{"compound": "Ge3Si5", "space_group": "P1", "system": "Ga substituting for Ge (site 1 of 3), 1 in 12", "method": "RPBE", "remark": "doubtful: it includes the strain energy of another functional's geometry", "substitutional energy [eV]": 0.44}
{"compound": "monoclinic ordered Hf0.5Ti0.5O2(001)", "space_group": "P2_1, No. 4", "system": "thickness t = 10.1 Å", "method": "GGA-PBE", "calculated VBM–CBM gap [eV]": 2.65, "expt.": "Hf0.5Ti0.5O2 (orthorhombic, Pbcn): optical gap = 3.42 eV (film, annealed, indirect allowed transition, XPS Hf:Ti 0.38:0.62, optical absorption)"}
{"compound": "rhombohedral GaVC2(11-20)", "space_group": "R3m, No. 160", "system": "thickness t = 8.2 Å", "method": "LDA", "EA [eV]": 4.24}
{"compound": "NbMo2", "space_group": "Fmmm", "system": "(100) surface, 6.3 Å film", "method": "GGA-PBEsol", "E_surf [J m⁻²]": 3.55}
{"compound": "NiZnS4", "space_group": "P21/c", "system": "(010) surface, 11.4 Å film", "method": "r²SCAN", "average DOS within approximately ±0.2 eV of the Fermi level [states/eV per atom]": 0.436}
{"compound": "trigonal CaH2O2", "space_group": "P-3m1, No. 164", "system": "sheet, 1 ML", "method": "GLLB-SC", "directionally averaged hole effective mass (harmonic mean) [m0]": 1.671}
{"compound": "orthorhombic TiTaSi2(100)", "space_group": "Immm, No. 71", "system": "thickness t = 3.6 Å", "method": "WC", "remark": "doubtful: it includes the strain energy of another functional's geometry", "E_surf [J m⁻²]": 2.27}
{"compound": "trigonal ordered Ga0.5Al0.5As", "space_group": "P3m1, No. 156", "method": "HSE06@PBE", "calculated minimum vertical band gap [eV]": 1.496}
{"compound": "monoclinic ordered In0.5Ga0.1Al0.4As0.2Sb0.8", "space_group": "C2, No. 5", "method": "r²SCAN", "average nearest-neighbor distance around Ga (CN = 4) [Å]": 2.594, "average nearest-neighbor distance around In (CN = 4) [Å]": 2.794}
{"compound": "orthorhombic ordered Zr0.5Ti0.5Si(100)", "space_group": "Pmn2_1, No. 31", "system": "thickness t = 3.7 Å", "method": "GGA-PBE", "average DOS within approximately ±0.2 eV of the Fermi level [states/eV per atom]": 0.735}
{"compound": "2H-MoTe2", "system": "sheet, 2 ML", "method": "rVV10", "calculated minimum vertical band gap [eV]": 0.988, "expt.": "bulk MoTe2 (P63/mmc): smallest direct gap = 1.03 eV (room-temperature photoluminescence)"}
{"compound": "rhombohedral AgInTe2", "space_group": "R-3m, No. 166", "system": "Mg_{In}, 1/7 substitution", "method": "r²SCAN", "average DOS within approximately ±0.4 eV of the Fermi level [states/eV per atom]": 0.453}
{"compound": "Ga2TeSe", "space_group": "R3m", "system": "sheet, 2 layers", "method": "PW91", "remark": "doubtful", "ionization energy [eV]": 5.54}
{"compound": "hexagonal Ga2AlN3", "space_group": "P6_3mc, No. 186", "system": "Vac_{N}^{0} (next to 3 Al and 1 Ga), 36-atom cell, μ_i = μ_i(pure element)", "method": "GGA-PBE", "formation enthalpy [eV]": 5.24}
{"compound": "ScTiN2", "space_group": "R-3m", "system": "neutral N vacancy, 28-atom cell", "method": "GGA-PBEsol", "average outward movement of the atoms coordinating the defect site [Å]": 0.086, "largest host-atom relaxation distance [Å]": 0.108}
{"compound": "fluorite-type NiSi2(111)", "system": "thickness t = 9.3 Å", "method": "GGA-PBE", "E_surf [J m⁻²]": 1.03}